Within LDA, Ni4Pt3Co in Imm2 is found to have a net spin moment of 0.65 μ_B/atom.
Within r2SCAN, TiZrGe in P-62m (at p = 10 GPa) is found to have a density of states within about 0.2 eV of the Fermi energy of 0.553 states/eV per atom.
ScFe2CoC in P4/mmm was studied in r²SCAN+rVV10, where its density of states within about 0.2 eV of the Fermi energy equals 0.903 states/eV per atom, its spin polarisation near the Fermi level equals -45.03 % and its highest spin moment of any atom equals 2.281 Bohr magnetons.
ZnAgKO2 in C2/m was studied in r2SCAN, where its calculated VBM–CBM gap equals 0.31 eV.
Hg3ZnTe4 in Amm2 was studied in PET-OMat-S (machine-learned potential), where its ΔEf equals -0.23 eV per atom.
Sb2Se2Te in R-3m (at p = 2 GPa) was studied in rVV10, where its atomic volume equals 28.7 A^3/atom. As measured, Sb2Se2Te (R3m) at ambient pressure has a volume of 28.79 Å³/atom (diffraction).
ReKF6 in Fm-3m (uniaxially strained by +3% along [110], zero transverse strain) was studied in PBEsol, where its net spin moment equals 0.25 μ_B/atom.
C4Si in R3m (-2.4% uniaxial strain along [0001]) was studied in HSE06, where its calculated VBM–CBM gap equals 2.69 eV.
Within MACE-MPA-0 (machine-learned potential), Mg2Zn3SSe4 in R3m is found to have a G_Hill of 21.82 GPa, an isotropic Young's modulus in the Voigt–Reuss–Hill (VRH) scheme of 57.63 GPa, an elastic stiffness c11 of 89.74 GPa, an elastic stiffness c12 of 39.51 GPa, an elastic stiffness c13 of 31.69 GPa and an elastic stiffness c33 of 96.81 GPa.
PbGeBr4 in P2/m was studied in PET-OMat-S (machine-learned potential) (remark: doubtful: it includes the strain energy of another functional's geometry), where its energy relative to the C2 phase equals 7.64 meV atom⁻¹.
Al5IrFe4 in P4/mmm was studied in PBEsol, where its density of states within about 0.2 eV of the Fermi energy equals 0.897 states/eV per atom, its spin polarisation near the Fermi level equals -68.40 % and its highest spin moment of any atom equals 0.762 Bohr magnetons.
Within SG4, BiBaCs in P4/nmm (at p = 3 GPa) is found to have an elastic stiffness c44 of -0.59 GPa.
Within SevenNet-0 (machine-learned potential), Ga3Nb2 in Cmcm (remark: without LO-TO splitting) is found to have a highest Γ-point phonon frequency of 298 1/cm.
Co2Sc2Mg3 in C2/m ([001] axis strained uniaxially by -0.8%) was studied in vdW-DF, where its density of states within about 0.2 eV of the Fermi energy equals 0.700 states/eV per atom.
Within MACE-MPA-0 (machine-learned potential), ZrCdAl2 in P4/mmm is found to have an elastic stiffness c44 of 70.36 GPa, a νH of 0.242, a longitudinal acoustic velocity (polycrystalline average) of 5.530 km/s, a S-wave velocity of the polycrystalline material of 3.227 km/s and a ΘD (elastic) of 402.9 K.
Within r2SCAN, AlAuAg2 in P4/mmm is found to have an elastic stiffness c13 of 104.7 GPa, an elastic stiffness c33 of 131.5 GPa, an elastic stiffness c44 of 38.73 GPa, a νH of 0.380, a longitudinal acoustic velocity (polycrystalline average) of 3.818 km/s and a S-wave velocity of the polycrystalline material of 1.679 km/s.